First-principles data

[r2SCAN] Sc3NiAu2 (space group P-3m1), (10-10) face, thickness t = 4.0 Å: calculated band gap = 0.00 eV
[SG4] Y2Rh2Zn (space group C2/c): calculated band gap = 0.00 eV
[HSE03] CdHgZn3Se5 (space group Imm2): calculated band gap = 1.35 eV
[HISS+SOC] CaThI6 (space group C2/m), freestanding sheet, 1L: calculated band gap = 3.86 eV
[PBEsol] Mn3Co5Ni2 (space group P4/mmm), (110) face, thickness t = 6.9 Å (remark: not the ground state): calculated band gap = 0.00 eV
[HSE06] In3Ga2As3Sb2 (space group Imm2), (100) surface, 4.3 Å film: calculated band gap = 1.30 eV
[PBEsol+DMFT] Cr2GaN (space group R3m), (11-20) face, thickness t = 4.2 Å: calculated band gap = 0.00 eV
[r2SCAN] tetragonal thallium monosulfide (space group I4/mcm): calculated band gap = 0.84 eV; vs observed: band gap = 1.1 eV (single crystal)